| formula | symmetry | system | theory | remark | result | experimental value |
|---|---|---|---|---|---|---|
| VCoNiSi3 | No. 160 | - | mBJ | - | median optical transition energy 2.325 eV | - |
| TiSn2S3Se3 | No. 146 | - | PBEsol0 | - | calculated bandgap energy 1.42 eV | - |
| YSeF | P63/mmc | - | HSE06 hybrid DFT | - | volume 21.4 Å3/atom | YSeF (Pnma): volume = 21.28 Å³/atom (diffraction) |
| Cu4N | No. 221 | constrained to the Co4N lattice | DFT (PBEsol) | - | longitudinal acoustic velocity (polycrystalline average) 6.570 km/s; vt (polycrystal) 3.098 km/s; Debye temperature derived from elastic moduli 483.7 K | - |
| C18H12N4 | No. 2 | at 0.5 GPa | HISS | - | calculated bandgap energy 2.54 eV | - |
| FeMoO4 (iron(II) molybdate) | No. 63 | constrained to the CuMoO4 lattice | r2SCAN meta-GGA | - | net magnetization 0.67 μB/atom | - |
| Nb2Co4Pt3 | No. 164 | - | DFT-LDA | doubtful; without LO-TO splitting | highest-frequency Γ mode without LO–TO splitting 248 cm-1 | - |
| Co5Ru4 | No. 139 | - | r2SCAN meta-GGA | - | net magnetization 1.35 μB/atom | - |
| CsAuTeSe2 | C2/c | - | PET-OMat-S+D3(BJ) (machine-learned potential) | without LO-TO splitting | highest-frequency Γ mode without LO–TO splitting 224 cm-1 | - |
| CaRhPtSi2 | No. 119 | - | r2SCAN meta-GGA | - | volume 16.8 Å3/atom | - |
| ordered Cd0.2Zn0.8Se | No. 119 | constrained to the PbZn4Se5 lattice | DFT (PBEsol) | - | calculated smallest direct gap 0.700 eV | Cd0.2Zn0.8Se (alloy, zincblende, F-43m): band gap = 2.37 eV (film, 300 K, spectroscopic ellipsometry) |
| CI3F3Si | No. 12 | at 4.5 GPa | r2SCAN+D3(BJ) | doubtful | me* 0.84 mₑ | - |
| Mn3AsCl2Br | Pm | -1% biaxial strain in the (010) plane | PBEsol+DMFT | - | calculated bandgap energy 1.47 eV | - |
| La6FeBi2 | No. 189 | - | r2SCAN meta-GGA | doubtful | volume 33.3 Å3/atom | - |
| GaBAs2 | No. 115 | - | DFT (PBEsol) | - | calculated bandgap energy 0.32 eV | - |
| Co2Pt4AuCu | No. 99 | ε_biax = +1.5% in the (110) plane | r2SCAN meta-GGA | - | density of electronic states g(E) within roughly 0.2 eV on either side of the Fermi level 0.722 states/eV per atom; spin polarization around the Fermi energy -50.04 %; maximum local spin moment 2.253 Bohr magnetons; strain energy Es 3.304 meV/atom; average in-plane normal stress (+ tensile, − compressive) 2.167 GPa | - |
| 2H-copper gallium oxide | - | uniaxially strained by +1% along [0001] | DFT (PBEsol) | - | calculated smallest direct gap 1.577 eV | unstrained CuGaO2 (Pna21): band gap = 1.47 eV (powder, diffuse reflectance absorption edge) |
| BaLa2Ir | No. 166 | ε_biax = +1% in the (0001) plane | LDA (VWN) | - | calculated bandgap energy 0.00 eV | - |
| PbMn2F6 | P-31m | spins alternating (11-20) planes | DFT (PBEsol) | - | maximum local spin moment 4.531 Bohr magnetons; energy referenced to the solution from a ferromagnetic initial guess -4.67 meV per Mn atom | - |
| ordered In0.25Al0.75P0.5Sb0.25As0.25 | No. 8 | +2% equibiaxial strain in (100), other strain components zero | HSE06 hybrid DFT | - | calculated bandgap energy 1.41 eV | - |
| TaNb2Si3Ge3 | C2 | - | DFT (PBEsol) | - | density of electronic states g(E) within roughly 0.2 eV on either side of the Fermi level 0.399 states/eV per atom | - |
| Sc2Pd3Ag | No. 99 | ε_biax = -2% in the (001) plane | DFT (PBEsol) | - | calculated bandgap energy 0.00 eV | - |
| LaAlO3 (lanthanum aluminate) | No. 11 | - | r2SCAN meta-GGA | - | calculated smallest direct gap 4.793 eV | LaAlO3 (R-3c): band gap = 5.6 eV (single crystal, optical measurement) |
| PbRu2S6 | No. 162 | at 6 GPa | HSE06 hybrid DFT | - | volume 17.5 Å3/atom | - |